{"compound": "phosphorus pentafluoride", "space_group": "P6_3/mmc, no. 194", "system": "at 1.5 gigapascals", "method": "vdW-DF2", "remark": "without LO-TO splitting", "highest zone-center phonon frequency [cm-1]": 899}
{"compound": "ScZrRuIr", "space_group": "F-43m, no. 216", "method": "PET-OMat-S (machine-learned potential)", "remark": "without LO-TO splitting", "highest zone-center phonon frequency [cm-1]": 253}
{"compound": "SrZrGe2O7", "space_group": "C2, no. 5", "method": "rigid-ion Morse (force field)", "remark": "without LO-TO splitting", "highest zone-center phonon frequency [cm-1]": 941}
{"compound": "PdSe2", "space_group": "P21/c", "system": "-2% biaxial strain in the (001) plane", "method": "rVV10", "remark": "without LO-TO splitting", "highest zone-center phonon frequency [cm-1]": 233, "measured": "unstrained PdSe2 (orthorhombic puckered pentagonal layered, Pbca): highest zone-centre phonon 271.5 cm⁻¹ (300 K, Raman)"}
{"compound": "In5P2As3", "space_group": "I-4m2", "method": "MACE-MPA-0 (machine-learned potential)", "remark": "without LO-TO splitting", "highest zone-center phonon frequency [cm-1]": 307}
{"compound": "Cd6S5Se", "space_group": "R3m, no. 160", "method": "PBEsol", "remark": "without LO-TO splitting", "highest zone-center phonon frequency [cm-1]": 293}
{"compound": "hexagonal diamond silicon", "space_group": "P6_3/mmc, no. 194", "system": "biaxially strained by -1% in the (11-20) plane", "method": "spline MEAM (force field)", "remark": "without LO-TO splitting", "highest zone-center phonon frequency [cm-1]": 517, "measured": "unstrained Si (4-layer polytype, P63/mmc): highest zone-centre phonon 516 cm⁻¹ (powder, Raman at room temperature)"}
{"compound": "CdPbTeO6", "space_group": "P312, no. 149", "method": "SevenNet-l3i5 (machine-learned potential)", "remark": "without LO-TO splitting", "highest zone-center phonon frequency [cm-1]": 615}
{"compound": "In2BiSbS6", "space_group": "Pmn2_1, no. 31", "system": "biaxially strained by +1.5% in the (100) plane", "method": "HSE06", "remark": "without LO-TO splitting", "highest zone-center phonon frequency [cm-1]": 343}
{"compound": "AgAuCuSbS4", "space_group": "P222", "method": "HSE06", "remark": "without LO-TO splitting", "highest zone-center phonon frequency [cm-1]": 394}
{"compound": "TiPd7", "space_group": "I4/mmm, no. 139", "system": "+2.4% (100) biaxial strain, out-of-plane dimension fixed", "method": "EAM (force field)", "remark": "without LO-TO splitting", "highest zone-center phonon frequency [cm-1]": 227}
{"compound": "Ge3Si", "space_group": "Pmma", "method": "GFN1-xTB (tight binding)", "remark": "without LO-TO splitting", "highest zone-center phonon frequency [cm-1]": 323}